Computed values

Formula & Symmetry & Case & experiment & Method & Remark & Result \\
\hline
rhombohedral sodium thioarsenite & R3c, rhombohedral & - & - & PET-MAD-S 1.6 (machine-learned potential) & - & lowest zone-center optical phonon frequency (negative if imaginary) 73.64 cm-1 \\
Ga5P2As2Sb & R3m & +3% biaxial strain in the (0001) plane & - & PBE & - & a 4.184 Å; unit-cell parameter c 49.25 Å; mass per unit volume 4.552 g/cc; mean nearest-neighbour distance 2.464 Å; minimum first-shell coordination distance d$_{min}$ of As 2.489 Å; maximum distance from As to its first-shell neighbors 2.540 Å \\
trigonal Al$_2$NP & P3m1, trigonal & +1.2% biaxial strain in the (0001) plane & - & PBEsol & - & strain perpendicular to the (0001) plane -0.608 % \\
trigonal MoSSe & P3m1, trigonal & -0.75% biaxial strain in the (0001) plane & - & PBE+D3(BJ) & - & cell volume per atom 18.2 Å³/atom \\
orthorhombic Fe$_3$Co$_4$PtPd$_4$ & Pmm2, orthorhombic & -1.5% biaxial strain in the (010) plane & - & PBEsol & - & calculated band gap 0.00 eV \\
orthorhombic CSiO$_4$ & Cmmm, orthorhombic & - & - & PBEsol & - & cell volume per atom 7.5 Å³/atom \\
SiP2O7 & P63/m & started as P63/m & - & PBEsol & - & E$_{form}$ -2.44 eV per atom \\
tetragonal RbKPb$_2$I$_6$ & P4/mmm, tetragonal & - & - & HSE06 & - & calculated band gap 1.85 eV \\
orthorhombic Al$_4$As$_3$Sb & Amm2, orthorhombic & on the lattice of Ga4As3Sb & - & PBEsol & - & calculated band gap 0.69 eV \\
Al2SeS & P-6m2 & +1.6% biaxial strain in the (0001) plane & - & revPBE+D3(BJ) & - & calculated E$_g$ (direct) 2.029 eV \\
Cs3MgNi2F9 & P63/mmc & - & - & PBE+U & - & cell volume per atom 15.9 Å³/atom \\
arsenic selenide & - & two-dimensional crystal, -0.8% uniaxial strain along a shortest lattice vector & - & PBEsol & - & a 4.117 Å; lattice parameter b 12.03 Å; mean nearest-neighbour distance 2.396 Å; distance between the outermost atomic planes 2.938 Å; minimum first-shell coordination distance d$_{min}$ of As 2.379 Å; maximum distance from As to its first-shell neighbors 2.464 Å \\
Nb2S5 & Cmmm & - & - & SevenNet-l3i5 (machine-learned potential) & doubtful: it relaxed to a cell whose proportions differ from the given one's by over 8% & cell volume per atom 25.6 Å³/atom \\
tetragonal Ni$_6$SiSe$_2$ & I4mm, tetragonal & - & - & r²SCAN+rVV10 & - & density of electronic states g(E) within roughly 0.2 eV on either side of the Fermi level 0.545 states/eV per atom \\
CaCeZr2O7 & Imma & -1.5% biaxial strain in the (100) plane & - & MACE-MPA-0 (machine-learned potential) & - & cell volume per atom 13.6 Å³/atom \\
orthorhombic Al$_6$PAs$_3$Sb$_2$ & Pmm2, orthorhombic & +1.2% uniaxial strain along [010] & - & LDA & - & a 4.138 Å; lattice parameter b 4.088 Å; unit-cell parameter c 17.13 Å; mass per unit volume 3.789 g/cc; mean nearest-neighbour distance 2.487 Å; minimum first-shell coordination distance d$_{min}$ of Al 2.406 Å \\
Ti$_2$AlC MAX phase & P6$_3$/mmc, hexagonal & - & a = 3.062, c = 13.668 Å (X-ray diffraction refinement), density = 4.1 g/cm³ (211 MAX phase) & PBEsol & - & a 3.037 Å; unit-cell parameter c 13.63 Å; mass per unit volume 4.111 g/cc; mean nearest-neighbour distance 2.284 Å \\
rhombohedral Co$_3$Cu$_3$Sn$_2$ & R$\bar{3}$m, rhombohedral & - & - & PBEsol & - & net spin moment 0.42 μ_B/atom \\
trigonal Sn$_2$PtSe$_6$ & P$\bar{3}$m1, trigonal & at 4.5 GPa & - & rev-vdW-DF2 & - & cell volume per atom 22.6 Å³/atom \\
tetragonal In$_2$PAs & P$\bar{4}$m2, tetragonal & +2% biaxial strain in the (001) plane & - & LDA & - & calculated band gap 0.00 eV \\
CsCl-type lithium auride & Pm$\bar{3}$m, cubic & - & - & PBE+D3(BJ) & - & density of electronic states g(E) within roughly 0.2 eV on either side of the Fermi level 0.255 states/eV per atom; ⟨v$_F$⟩ 10.85 10⁵ m/s; Voigt–Reuss–Hill shear modulus 15.53 GPa; Hill-averaged Young's modulus 43.50 GPa; c$_{11}$ 74.11 GPa; c$_{12}$ 72.45 GPa \\
trigonal MgZnO$_2$ & P3m1, trigonal & - & Mg0.5Zn0.5O (alloy): band gap = 4.5 eV (film) & revPBE & - & calculated band gap 1.90 eV \\
indium monotelluride & - & two-dimensional crystal, on the lattice of InSe & - & PBEsol+D3(BJ) & doubtful & electron band mass 0.32 m0 \\
alpha′-Ag$_3$In & - & +3% uniaxial strain along [001] & unstrained Ag3In (Pm-3m): volume = 17.79 Å³/atom (diffraction) & rVV10 & doubtful: the k-mesh, or the interpolation on it, may be too coarse & cell volume per atom 19.4 Å³/atom \\
InGaSe2 & I222 & on the lattice of InGaTe2 & - & HSE06@PBE & - & calculated band gap 1.03 eV \\
monoclinic InSc$_3$Al$_2$N$_6$ & Cm, monoclinic & - & - & LDA & - & electron band mass 0.69 m0 \\
zinc metagermanate ilmenite & - & - & - & PBE & - & cell volume per atom 10.3 Å³/atom \\
marcasite-type osmium diphosphide & - & +0.8% uniaxial strain along [010] & - & GW (G0W0@PBE) & - & calculated E$_g$ (direct) 1.030 eV \\
trigonal Ga$_8$Se$_5$S$_3$ & P3m1, trigonal & - & - & r²SCAN+D3(BJ) & - & a 3.689 Å; unit-cell parameter c 31.80 Å; mass per unit volume 4.647 g/cc; mean nearest-neighbour distance 2.405 Å; minimum first-shell coordination distance d$_{min}$ of Se 2.436 Å; maximum distance from Se to its first-shell neighbors 2.437 Å \\
Rb2HCl & P4/mbm & - & - & HSE06@PBE & - & calculated band gap 4.29 eV \\
alpha-CsCl & Pm-3m & - & static permittivity = 7.2 (table mostly at 300 K) & PBEsol & - & ε(0) 8.3 \\
InYAl2N4 & P3m1 & - & - & HSE06 & - & calculated band gap 2.47 eV \\